DFT results

HgZnSSe (R3m) / Stillinger-Weber (force field) / bulk modulus 71 GPa
InAlB2N4 (No. 156) / PBE+D3(BJ) / volume 10.7 Å³/atom
Pb2HfZrO6 (P4mm), +0.8% biaxial strain in the (110) plane / DFT (PBEsol) / energy relative to the unstrained cell 1.334 meV/atom / mean in-plane stress, positive in tension 2.120 GPa
ordered In0.25Al0.75Sb (No. 38) / GLLB-SC (remark: doubtful) / mean electron effective mass 0.16 m_e
In2GaAlS5O (No. 8), -3.6% uniaxial strain along [010], other dimensions held / optB88-vdW / calculated band gap 0.47 eV
cubic BaZrO3 (No. 221), started as Amm2 / DFT-LDA / shear modulus (Hill average) 103.9 GPa / Young's modulus (Hill average) 260.2 GPa / elastic constant C11 349.6 GPa / elastic constant C12 87.95 GPa / elastic constant C44 88.97 GPa; vs lab value: shear modulus 103 GPa, Young's modulus 240.5 GPa (polycrystal, 96% dense, 298 K)
YSc6InN8 (No. 12) / HSEsol / calculated band gap 1.38 eV
PtPdSe4 (No. 14), at 1 GPa / rev-vdW-DF2 / volume 20.9 Å³/atom